Computed values

RuAl₂B₆ in #166, R3̄m ordered phase, 42% dissimilar pairs
functional: PET-OMAD-S (machine-learned potential)
volume: 8.4 Å^3/atom

Cd₄HgSe₅ in #156
functional: GGA-PBEsol
volume: 28.4 Å^3/atom

PtO₂ in #225
functional: vdW-DF-cx
volume: 10.4 Å^3/atom

AgPd2AuIn2 in P3m1, +1.6% biaxial strain in the (11-20) plane
functional: GGA-PBEsol
volume: 17.3 Å^3/atom

defect chalcopyrite CdAl2Te4 in I-4, +2% uniaxial strain along [100]
functional: MACE-MPA-0 (machine-learned potential)
volume: 34.4 Å^3/atom

SnSi₇ in #156, -1% (0001) biaxial strain
functional: GFN1-xTB (tight binding)
volume: 22.7 Å^3/atom

Ru₃Ir in #25
functional: PET-OMat-S (machine-learned potential)
volume: 13.9 Å^3/atom

Al₂TeSe in #160
functional: r²SCAN+D3(BJ)
volume: 28.0 Å^3/atom

NbW₂MoS₈ in #156, at 4 GPa
functional: GFN1-xTB (tight binding)
volume: 16.0 Å^3/atom

SnGeN₂ in #122
functional: r²SCAN
volume: 14.5 Å^3/atom

α-Sn in #227
functional: PET-OMAD-S (machine-learned potential)
volume: 34.8 Å^3/atom
experiment: volume 34.19 Å³/atom (diffraction)

Ca₅Ni₁₄B₁₀ in #69
functional: GGA-PBE
volume: 11.2 Å^3/atom